DFT results

Al5P2AsSb2 (Imm2), (100) surface, 8.2 Å film; HSE06; calculated smallest valence-to-conduction band gap at the same k-point: 1.759 eV
KIO2F2 (potassium difluorodioxoiodate) (Pca21, no. 29), (100) surface, thickness t = 12.4 Å; HSE06; calculated smallest valence-to-conduction band gap at the same k-point: 5.822 eV
GaTaO4 (Pna21); HSE12; calculated smallest valence-to-conduction band gap at the same k-point: 5.430 eV
Cu2GeSSe2 (Cmc21, no. 36), (100) surface, thickness t = 17.3 Å; HSEsol+SOC; calculated smallest valence-to-conduction band gap at the same k-point: 1.282 eV
In3Al2PSb4 (Cm), (010) surface, 8.8 Å film; r2SCAN; calculated smallest valence-to-conduction band gap at the same k-point: 1.229 eV
AsFLaRh (P4/nmm, no. 129), (101) surface, thickness t = 7.3 Å; PBEsol (remark: doubtful: the gap is so narrow that the bands may be crossed or inverted); calculated smallest valence-to-conduction band gap at the same k-point: 0.370 eV
AgAlS2 (silver thioaluminate) (Pna21, no. 33), (010) surface, thickness t = 7.9 Å; mBEEF; calculated smallest valence-to-conduction band gap at the same k-point: 2.796 eV [lab value: bulk AgAlS2 (I-42d): band gap = 3.19 eV (single crystal, 300 K, thermoreflectance)]
PRuS (P21/c, no. 14); BLYP; calculated smallest valence-to-conduction band gap at the same k-point: 1.177 eV
K2NiF6 (Fm-3m), (110) surface, 5.7 Å film; HISS; calculated smallest valence-to-conduction band gap at the same k-point: 5.670 eV
CsPdRbSe2 (Imm2, no. 44), (010) surface, thickness t = 11.4 Å; HSE12; calculated smallest valence-to-conduction band gap at the same k-point: 1.903 eV
Hg2S4SeZn3 (Cm, no. 8), (010) surface, thickness t = 7.9 Å; PBEsol; calculated smallest valence-to-conduction band gap at the same k-point: 1.465 eV
BiGaTe2 (R-3m, no. 166); LDA (remark: doubtful: the gap is so narrow that the bands may be crossed or inverted); calculated smallest valence-to-conduction band gap at the same k-point: 0.176 eV
BiSF (P63mc), (11-20) surface, 6.0 Å film; HSE06; calculated smallest valence-to-conduction band gap at the same k-point: 3.285 eV
La2GaN3 (C2/c), (001) surface, 5.9 Å film; LDA; calculated smallest valence-to-conduction band gap at the same k-point: 1.375 eV
Ba2BiNbO6 (C2/m), (010) surface, 12.0 Å film; r2SCAN; calculated smallest valence-to-conduction band gap at the same k-point: 3.054 eV [lab value: Ba2BiNbO6 (double perovskite, R-3): smallest direct gap = 3.24 eV (film, UV-vis transmission and reflection)]
aragonite calcium carbonate; HSE06; calculated smallest valence-to-conduction band gap at the same k-point: 6.276 eV
CeN2Sr (R-3m, no. 166), (11-20) surface, thickness t = 10.8 Å; r2SCAN+D3(BJ); calculated smallest valence-to-conduction band gap at the same k-point: 1.125 eV
As2BGa (P3m1, no. 156), (11-20) surface, thickness t = 7.3 Å; HSE06; calculated smallest valence-to-conduction band gap at the same k-point: 1.811 eV
Zn2SeTe (I-42d); N12-SX; calculated smallest valence-to-conduction band gap at the same k-point: 2.163 eV; direction-averaged hole mass mh (harmonic mean): 0.320 mₑ [lab value: ZnSe0.5Te0.5 (alloy, F-43m): band gap = 2.12 eV]
F3InTl (C2/m, no. 12), (110) surface, thickness t = 12.5 Å; vdW-DF-cx; calculated smallest valence-to-conduction band gap at the same k-point: 2.458 eV
ordered Ga0.75Al0.25N (R3m, no. 160), (11-20) surface, thickness t = 7.9 Å; LDA; calculated smallest valence-to-conduction band gap at the same k-point: 1.654 eV [lab value: Ga0.75Al0.25N (alloy, P63mc): band gap = 3.95 eV (film, 106 nm, 300 K, spectroscopic ellipsometry)]
Mg3BN3 (magnesium boronitride) (P4/mmm, no. 123), (110) surface, thickness t = 6.5 Å; HSE06; calculated smallest valence-to-conduction band gap at the same k-point: 2.177 eV
BaZnO2 (barium zinc oxide) (Pna21, no. 33), (010) surface, thickness t = 3.7 Å; PBEsol; calculated smallest valence-to-conduction band gap at the same k-point: 2.238 eV
Al4GaPSb4 (Imm2, no. 44), (100) surface, thickness t = 8.5 Å; HISS; calculated smallest valence-to-conduction band gap at the same k-point: 1.737 eV
PbO2 (plumbic oxide), (110) film, approximately 9 Å thick, with S on the outermost O sites; HSE06; calculated smallest valence-to-conduction band gap at the same k-point: 1.620 eV
cadmium silicon diphosphide chalcopyrite, (110) surface, thickness t = 18.0 Å; HSE06; calculated smallest valence-to-conduction band gap at the same k-point: 1.896 eV [lab value: bulk CdSiP2 (chalcopyrite, I-42d): smallest direct gap = 2.75 eV (300 K, A, B, C transitions unresolved, electroreflectance)]
HfS3SeSn (Imm2, no. 44); HSE12s; calculated smallest valence-to-conduction band gap at the same k-point: 0.960 eV; direction-averaged hole mass mh (harmonic mean): 0.413 mₑ
Ba4BiOP (I4mm, no. 107); HSE06; calculated smallest valence-to-conduction band gap at the same k-point: 1.152 eV; direction-averaged hole mass mh (harmonic mean): 0.316 mₑ
Ba2Se4Ti, (100) film, thickness ≈ 7 Å, indices referred to the ordered cell; HISS; calculated smallest valence-to-conduction band gap at the same k-point: 0.936 eV
Ca2MgO3 (Immm, no. 71), (001) surface, thickness t = 4.9 Å; evGW0@r2SCAN (remark: doubtful); calculated smallest valence-to-conduction band gap at the same k-point: 3.748 eV
As2STe2 (R-3m, no. 166), sheet, layer count 2; HSE06+D3; calculated smallest valence-to-conduction band gap at the same k-point: 1.315 eV; direction-averaged hole mass mh (harmonic mean): 0.267 mₑ
GeSeSnTe (Cc, no. 9), (010) surface, thickness t = 4.2 Å; HISS; calculated smallest valence-to-conduction band gap at the same k-point: 1.492 eV